crystal & symmetry & system & theory & calculated band-gap energy [eV] & lab value \\
\hline
tetragonal ordered Mo$_{0.5}$W$_{0.5}$O$_{3}$ & P4mm & - & DFT-PBEsol & 0.15 & - \\
Cd2AlNbS6 & R3 & - & HSE06@PBE & 2.13 & - \\
monoclinic MoSn$_{2}$S$_{6}$ & C2/m & - & DFT (LDA) & 0.00 & - \\
SnSeTe & - & free-standing 2D crystal & DFT-HSE06 & 0.00 & - \\
LiMoN2 & R3m & +1% biaxial strain in the (10-10) plane & DFT-PBEsol & 0.00 & - \\
WTe$_{2}$ & - & free-standing 2D crystal & DFT-HSE06 & 1.67 & - \\
half-Heusler LuPtBi & - & - & LDA+U & 0.00 & - \\
rock-salt CaTe & - & - & GW (G₀W₀@LDA) & 2.64 & optical gap = 4.1 eV \\
orthorhombic Pb$_{2}$ZrSnO$_{6}$ & Pmm2 & +0.75% uniaxial strain along [100] & DFT-PBE & 2.55 & - \\
orthorhombic FeCoPtNi & Pmmm & +5.4% shear strain between [001] and [010] & revPBE & 0.00 & - \\
trigonal HfSSe & P3m1 & - & DFT-HSE06 & 1.40 & - \\
monoclinic ordered WS$_{1.25}$Se$_{0.75}$ & Pm & Pm order with 25% unlike pairs & DFT (LDA) & 0.76 & - \\